{"formula": "AlB2-type scandium diboride", "sg": "P6/mmm", "xc": "r²SCAN", "isotropic shear modulus [GPa]": 204, "isotropic Young's modulus [GPa]": 455, "isotropic Poisson's ratio": 0.114, "elastic constant C11 [GPa]": 514, "elastic constant C12 [GPa]": 46.7, "elastic constant C13 [GPa]": 64.4, "observed": "Young's modulus = 480 GPa (experiment quoted from Levchenko et al.)"}
{"formula": "Ca2N (dicalcium nitride)", "sg": "R-3m", "xc": "r²SCAN0", "isotropic shear modulus [GPa]": 15.9, "isotropic Young's modulus [GPa]": 41.8, "isotropic Poisson's ratio": 0.314, "elastic constant C11 [GPa]": 111, "elastic constant C12 [GPa]": 31.1, "elastic constant C13 [GPa]": 4.7}
{"formula": "beta-brass (CuZn)", "sg": "Pm-3m", "xc": "SCAN", "isotropic shear modulus [GPa]": 38.8, "isotropic Young's modulus [GPa]": 106, "isotropic Poisson's ratio": 0.371, "elastic constant C11 [GPa]": 145, "elastic constant C12 [GPa]": 133, "elastic constant C13 [GPa]": 133, "observed": "shear modulus = 36.9 GPa (298 K, Hill average of single-crystal elastic constants, ultrasonic), Poisson's ratio = 0.356 (298 K, adiabatic, Hill average of single-crystal elastic constants, ultrasonic), C11 = 129.1 GPa (bcc, single crystal, ordered), C12 = 110 GPa (B2, single crystal, 298 K); CuZn (bcc): Young's modulus = 98.067 GPa (polycrystal)"}
{"formula": "trippkeite (copper(II) metaarsenite)", "xc": "r²SCAN+U", "isotropic shear modulus [GPa]": 17.9, "isotropic Young's modulus [GPa]": 46.4, "isotropic Poisson's ratio": 0.295, "elastic constant C11 [GPa]": 38.0, "elastic constant C12 [GPa]": 30.4, "elastic constant C13 [GPa]": 19.7}